Simulation summary

We ran DFT (r2SCAN) on zinc oxide (ZnO) in P3m1, trigonal (remark: without LO-TO splitting) and found that its highest zone-center phonon is 564 cm-1. Experimentally, ZnO (P63mc) has a highest zone-centre phonon of 552 cm⁻¹ (the silent B1 mode, at 10 K, by inelastic neutron scattering, on a single crystal).

When Sc<sub>2</sub>CH<sub>2</sub> in P-3m1, trigonal (biaxially strained by -0.5% in the (0001) plane) is calculated with rMS-RPBEl, the density of states within about 0.2 eV of the Fermi level is 0.114 states/eV per atom, the energy relative to the unstrained cell is 0.576 meV/atom and the mean in-plane stress, positive in tension is -1.402 GPa.

When cadmium zinc arsenide (CdZn<sub>2</sub>As<sub>2</sub>) in R-3m, rhombohedral is calculated with DFT (LDA) (remark: without LO-TO splitting), the highest zone-center phonon is 184 cm-1.

When ordered Hg<sub>0.25</sub>Cd<sub>0.75</sub>Te in I-42m, tetragonal is calculated with PET-OMAD-S (machine-learned potential), the volume is 34.4 Å³/atom.